Benchmark for XeF2 (I4/mmm)

Density. Calculations give 4.488 g/cm³ with r2SCAN+D3(BJ), 4.47 g/cm³ with r2SCAN+D4, 4.072 g/cm³ with HSE06+D3 and 4.65 g/cm³ with r2SCAN+rVV10. In the lab it is 4.32 g/cm³ (tetragonal, single crystal, from unit cell, X-ray and neutron diffraction) and 4.3 g/cm³ (solid, tetragonal).

Bulk modulus. Calculations give 17 GPa with r2SCAN+rVV10. Experiment gives 9.8 GPa (solid, 298 K).

Lattice constant c. Calculations give 7.153 Å with HSE06+D3 and 7.058 Å with r2SCAN+D3(BJ). Measurements give 6.995 Å (body-centered tetragonal), 6.99 Å (solid, single crystal), 7.02 Å (solid) and 6.991 Å (single crystal, 100 K, single-crystal X-ray diffraction).

Lattice constant a. Calculations give 4.393 Å with HSE06+D3. Experiment gives 4.315 Å (tetragonal, single crystal, X-ray and neutron diffraction).

Formation energy. Calculations give -0.653 eV/atom with r2SCAN+D4, -0.692 eV/atom with rVV10, -0.609 eV/atom with r2SCAN+D3(BJ), -0.699 eV/atom with r2SCAN+rVV10, -0.52 eV/atom with SevenNet-0+D3(BJ) (machine-learned potential) and -0.848 eV/atom with DFT-LDA. Measurements give -163 kJ/mol, or -0.563 eV/atom (formation enthalpy, solid, 298 K), -39.2 kcal/mol, or -0.567 eV/atom (formation enthalpy, solid, 298 K) and -162.8 kJ/mol, or -0.5624 eV/atom (formation enthalpy, solid, 298.15 K).